DFT results

Q: What does GLLB-SC give for a nanosheet of ordered W0.5Mo0.5Te2?
A: The hole conductivity effective mass (directional harmonic mean) is 0.485 m0.

Q: What does PBE give for a nanosheet of GeBiSbTe4 (in-plane uniaxial ε = +4%, ⊥ shortest lattice translation)?
A: The CBM depth below vacuum is 4.50 eV.

Task: estimate the PET-MAD-S 1.6 (machine-learned potential) result for In2S2Se (Cc).
Answer: E_f -0.72 eV per atom

Task: estimate the PBEsol result for In5N2P2As (I-4m2) (+2% (001) biaxial strain).
Answer: E_strained − E_unstrained 4.798 meV per atom and mean in-plane stress (negative in compression) 1.789 GPa

Experiment gives MgF2 (P42/mnm) a density of 3.18 g/cm³ (Irtran-1) and a = 4.62, c = 3.05 Å (rutile).
Task: estimate the PBE result for rutile MgF2 (P4_2/mnm).
Answer: crystallographic density Dx 3.031 g/cm^3, average nearest-neighbor distance ⟨dNN⟩ 2.017 Å, lattice constant a 4.698 Å, lattice parameter c 3.093 Å and mean Mg-site bond distance (CN = 6) 2.021 Å

Q: What does GFN1-xTB (tight binding) give for B4P2AsSb (R3m)?
A: The cell volume per atom is 13.4 Å³/atom.

Q: What does revTPSS give for ordered CdSe0.5Te0.5 (P-4m2)?
A: The theoretical direct band gap is 0.706 eV.

Task: estimate the PBEsol result for Pt2Ni2GeSi3 (Pm).
Answer: E_f -0.61 eV per atom

Task: estimate the LAK result for TaCrC2 (R-3m).
Answer: density of states within about 0.2 eV of the Fermi energy 0.333 states/eV per atom, avg. Fermi velocity vF 5.355 10⁵ m/s, near-EF spin polarization 30.26 % and maximum spin magnetic moment on a single atom 2.349 Bohr magnetons

Q: What does PBEsol+D3(BJ) give for cubic perovskite AlBiO3 (Pm-3m) (P = 6 GPa)?
A: The cell volume per atom is 10.2 Å³/atom.

Task: estimate the HSE06@PBE result for NaMgHBr2 (P2/m).
Answer: theoretical direct band gap 5.054 eV

Q: What does r2SCAN give for SrCaGaTaO6 (I-4) (+3.6% biaxial strain in the (001) plane)?
A: The cell volume per atom is 12.5 Å³/atom.

Task: estimate the PBE result for AlInO3 (C2/m) (remark: doubtful).
Answer: hole conductivity effective mass (directional harmonic mean) 4.808 m0

Q: What does PBEsol give for La2TiCoO6 (Fm-3m) (remark: doubtful)?
A: The cell volume per atom is 11.4 Å³/atom.

Q: What does SevenNet-l3i5 (machine-learned potential) give for orthorhombic MgGeN2 (-1.5% uniaxial strain parallel to [001])?
A: The cell volume per atom is 12.0 Å³/atom.

Task: estimate the PBE result for Zn3Ag3Ge2 (Pmm2).
Answer: density of states within about 0.2 eV of the Fermi energy 0.349 states/eV per atom

Task: estimate the revPBE result for AuNi2Ge (Fm-3m).
Answer: cell volume per atom 13.8 Å³/atom

In experiments on unstrained Ga4Na (I4/mmm), the volume is 20.17 Å³/atom (diffraction).
Task: estimate the PET-OMat-S (machine-learned potential) result for Ga4Na (I4/mmm) (-0.5% uniaxial strain parallel to [001]).
Answer: cell volume per atom 20.8 Å³/atom

Q: What does PBE+D3 give for B2NP (P3m1) (remark: doubtful: it includes the strain energy of another functional's geometry)?
A: The E_f is 0.01 eV per atom.

Q: What does PBE give for a sheet of HfSTe?
A: The density of states within about 0.2 eV of the Fermi energy is 0.142 states/eV per atom.

Task: estimate the MACE-MPA-0+D3(BJ) (machine-learned potential) result for InGaTe2 (P-6m2).
Answer: incompressibility 22 GPa

Task: estimate the r2SCAN result for Sn4CSi3 (Pmm2).
Answer: E_f 0.43 eV per atom

Q: What does PBE give for Cd2AsBr (P-6m2)?
A: The density of states within about 0.2 eV of the Fermi energy is 0.239 states/eV per atom and the avg. Fermi velocity vF is 4.197 10⁵ m/s.

Q: What does PBEsol give for ordered Hf0.25Zr0.75Si (Pmma) (in the HfTi3Si4 lattice)?
A: The density of states within about 0.4 eV of the Fermi energy is 0.391 states/eV per atom.

Task: estimate the r2SCAN result for NbLuO4 (P2/c) (+1.5% (001) biaxial strain).
Answer: lattice constant a 5.135 Å, lattice parameter b 5.444 Å, lattice parameter c 5.203 Å, crystallographic density Dx 7.617 g/cm^3, average nearest-neighbor distance ⟨dNN⟩ 1.966 Å and shortest O–neighbor distance in the first coordination shell 1.864 Å

As measured, ZnTe (F-43m) has a density of 5.51 g/cm³ (cubic, 298 K) and a = 6.101 Å (zincblende, 298 K).
Q: What does PBEsol give for ZnTe?
A: The crystallographic density Dx is 5.747 g/cm^3, the average nearest-neighbor distance ⟨dNN⟩ is 2.626 Å, the lattice constant a is 6.064 Å and the mean Te-site bond distance (CN = 4) is 2.626 Å.

When AgF (Fm-3m) is measured, the density is 7.076 g/cm³ (293 K) and a = 4.92 Å (cF8).
Q: What does r2SCAN give for rock salt AgF (Fm-3m)?
A: The crystallographic density Dx is 7.078 g/cm^3, the average nearest-neighbor distance ⟨dNN⟩ is 2.460 Å, the lattice constant a is 4.919 Å and the mean Ag-site bond distance (CN = 6) is 2.460 Å.

Task: estimate the r2SCAN result for PtIrW2 (Pmm2) ((100) biaxial strain, ε∥ = -2.25%, ε⊥ = 0).
Answer: density of states within about 0.2 eV of the Fermi energy 0.436 states/eV per atom, avg. Fermi velocity vF 5.718 10⁵ m/s, E_strained − E_unstrained 42.63 meV per atom and mean in-plane stress (negative in compression) -21.21 GPa

Q: What does PBEsol give for NbMo2CN2 (Pm) (-3.6% (001) biaxial strain)?
A: The cell volume per atom is 10.5 Å³/atom.

Task: estimate the PBEsol result for ordered Hf0.5Zr0.5Ge2SiO8 (C2/m) ((001) biaxial strain, ε∥ = -2.25%, ε⊥ = 0).
Answer: E_strained − E_unstrained 18.83 meV per atom and mean in-plane stress (negative in compression) -13.60 GPa

In the lab, unstrained GaAgS2 (I-42d) shows a highest zone-centre phonon of 368 cm⁻¹ (a transverse E mode).
Task: estimate the PET-OMat-S (machine-learned potential) result for tetragonal GaAgS2 ((001) biaxial strain, ε∥ = +3%, ε⊥ = 0) (remark: without LO-TO splitting).
Answer: highest optical phonon frequency at Γ 308 cm⁻¹

Task: estimate the PBE result for Sn8AuPd (C222) (-1.5% (100) biaxial strain) (remark: doubtful).
Answer: density of states within about 0.2 eV of the Fermi energy 0.423 states/eV per atom and E_strained − E_unstrained 2.813 meV per atom